{"formula": "delafossite CuAlO2", "sg": "R-3m", "xc": "HSE06 hybrid DFT", "remark": "without LO-TO splitting", "maximum zone-center phonon frequency (no LO-TO splitting) [cm-1]": 773, "experiment": "highest zone-centre phonon = 767 cm⁻¹ (delafossite, powder, Raman spectroscopy)"}
{"formula": "hexagonal Ni3Sn", "case": "(10-10) in-plane biaxial strain of +0.8%", "xc": "SevenNet-l3i5 (machine-learned potential)", "remark": "without LO-TO splitting", "maximum zone-center phonon frequency (no LO-TO splitting) [cm-1]": 251}
{"formula": "MgCd2Hg2Se5", "sg": "I-4m2", "case": "-3.6% uniaxial strain along [110], other dimensions held", "xc": "r2SCAN meta-GGA", "remark": "without LO-TO splitting", "maximum zone-center phonon frequency (no LO-TO splitting) [cm-1]": 309}
{"formula": "Zr2Cu4SiGe3", "sg": "Amm2", "xc": "r2SCAN meta-GGA", "crystallographic density D_x [g cm⁻³]": 7.499, "avg. NN distance r_NN [Å]": 2.461, "lattice parameter along the a axis [Å]": 5.376, "cell parameter along the b axis [Å]": 5.373, "c lattice constant [Å]": 10.46, "average distance d_avg from Si to the 5 nearest atoms [Å]": 2.330}
{"formula": "Cd2GeS4", "sg": "I-4", "case": "in the unit cell of Cd2GeSe4", "xc": "HSE06 hybrid DFT", "theoretical direct band gap [eV]": 2.509}
{"formula": "ReSSe", "sg": "P-3m1", "xc": "rVV10", "average DOS within approximately ±0.2 eV of the Fermi level [states/eV per atom]": 0.670, "Hill shear modulus [GPa]": 24.28, "polycrystalline Young's modulus (Hill) [GPa]": 62.61, "second-order elastic constant C11 [GPa]": 158.7, "second-order elastic constant C12 [GPa]": 7.41, "second-order elastic constant C13 [GPa]": 28.36}
{"formula": "Cd2N2Se3S3", "sg": "P1", "xc": "HSE06+D3(BJ)", "average volume per atom [Å³/atom]": 18.7}
{"formula": "Ta2Se3", "sg": "P21/m", "case": "(100) in-plane biaxial strain of +2.4%", "xc": "MACE-MPA-0 (machine-learned potential)", "lowest zone-center optical phonon frequency (negative if imaginary) [cm-1]": 58.83}
{"formula": "Ba2ScSbO6", "sg": "Fm-3m", "xc": "PET-OMAD-S (machine-learned potential)", "polycrystalline longitudinal sound velocity [km/s]": 6.420, "S-wave velocity of the polycrystalline material [km/s]": 3.764, "Debye temperature derived from elastic moduli [K]": 518.1}
{"formula": "LiZrIrSi", "sg": "F-43m", "xc": "GGA-PBEsol", "theoretical direct band gap [eV]": 2.038}
{"formula": "Ga2Te5", "sg": "I4/m", "case": "+1.5% uniaxial strain parallel to [100]", "xc": "DFT-LDA", "total energy per atom referenced to zero strain [meV per atom]": 0.986, "uniaxial tensile stress (negative in compression) [GPa]": 0.696}
{"formula": "HfSiO4", "sg": "I41/amd", "xc": "AM05", "theoretical band gap E_g [eV]": 5.46, "experiment": "HfSiO4 (amorphous): band gap = 6.0 eV"}
{"formula": "Ti2CuB2", "sg": "Cmmm", "xc": "HSE06 hybrid DFT", "theoretical band gap E_g [eV]": 0.00}
{"formula": "TeSe3O", "sg": "P1", "case": "(010) biaxial strain, ε_∥ = +2%, ε_⊥ = 0", "xc": "r2SCAN meta-GGA", "lowest zone-center optical phonon frequency (negative if imaginary) [cm-1]": 33.88}
{"formula": "PtIr2Cu3", "sg": "P-6m2", "case": "+2.25% biaxial strain in the (0001) plane", "xc": "GGA-PBEsol", "remark": "doubtful", "total energy per atom referenced to zero strain [meV per atom]": 20.02}
{"formula": "BiAlO3", "sg": "P4mm", "case": "at a pressure of 10 GPa", "xc": "mBEEF", "theoretical band gap E_g [eV]": 2.22}
{"formula": "GaAg3", "sg": "P-6m2", "case": "in the unit cell of AuAg3", "xc": "GGA-PBEsol", "ρλ along the c-axis [10⁻¹⁶ Ω m²]": 11.58}
{"formula": "Ca2Al2Se5", "sg": "P-3m1", "xc": "MACE-MPA-0+D3(BJ) (machine-learned potential)", "average volume per atom [Å³/atom]": 25.7}
{"formula": "Ta3Nb", "sg": "Cmcm", "xc": "r2SCAN meta-GGA", "ΔE_f [eV atom⁻¹]": 0.00}
{"formula": "Na2MgHfTe4", "sg": "P2/m", "xc": "r2SCAN meta-GGA", "remark": "doubtful", "average electron effective mass [mₑ]": 0.40}
{"formula": "Pb3Mg2Se2Te3", "sg": "Imm2", "xc": "r2SCAN meta-GGA", "ΔE_f [eV atom⁻¹]": -0.75}
{"formula": "Al8NP7", "sg": "P-4m2", "case": "at a pressure of 3 GPa", "xc": "TPSSh", "theoretical band gap E_g [eV]": 1.45}
{"formula": "Nb3Ir", "sg": "Pm-3n", "case": "+0.5% biaxial strain in the (001) plane", "xc": "HSE06 hybrid DFT", "remark": "without LO-TO splitting", "maximum zone-center phonon frequency (no LO-TO splitting) [cm-1]": 331}
{"formula": "CaZn2GaSi", "sg": "I4mm", "xc": "RPA@r²SCAN", "remark": "doubtful: it includes the strain energy of another functional's geometry", "ΔE_f [eV atom⁻¹]": -0.32}
{"formula": "Ag4AuSn", "sg": "C2", "case": "-1.2% uniaxial strain parallel to [001]", "xc": "GGA-PBEsol", "average DOS within approximately ±0.2 eV of the Fermi level [states/eV per atom]": 0.264, "total energy per atom referenced to zero strain [meV per atom]": 0.800, "uniaxial tensile stress (negative in compression) [GPa]": -1.211}
{"formula": "Y2AgGa", "sg": "Amm2", "xc": "MACE-MPA-0 (machine-learned potential)", "ΔE_f [eV atom⁻¹]": -0.46}
{"formula": "ScAl5N6", "sg": "P3m1", "case": "(0001) in-plane biaxial strain of +1.5%", "xc": "GGA-PBEsol", "total energy per atom referenced to zero strain [meV per atom]": 5.491, "mean in-plane stress (negative in compression) [GPa]": 5.298}
{"formula": "Cd2Zn2S3Te", "sg": "R3m", "xc": "GGA-PBEsol", "remark": "doubtful: two programs disagree under PBEsol", "κ_l,avg (300 K) [W/mK]": 1.732, "κ_lat ⊥ c at 300 K [W/mK]": 2.195, "lattice contribution to the c-axis thermal conductivity at 300 K [W/mK]": 0.808, "orientation-averaged phonon thermal conductivity at 300 K for isotopically pure material [W/mK]": 1.761}
{"formula": "C2BiO3", "sg": "C2/m", "case": "(100) in-plane biaxial strain of -2.4%", "xc": "rVV10", "remark": "without LO-TO splitting", "maximum zone-center phonon frequency (no LO-TO splitting) [cm-1]": 1752}
{"formula": "CaIrRhO6", "sg": "P312", "xc": "MS-PBEl", "ΔE_f [eV atom⁻¹]": -1.16}
{"formula": "In4AlSb5", "sg": "Imm2", "xc": "r2SCAN meta-GGA", "remark": "without LO-TO splitting", "maximum zone-center phonon frequency (no LO-TO splitting) [cm-1]": 301}
{"formula": "PdF4", "sg": "I41md", "xc": "PBEsol+DMFT", "largest long-lived d-shell local moment in the paramagnetic state [μ_B]": 0.036, "max. d-shell μ_inst [μ_B]": 1.038}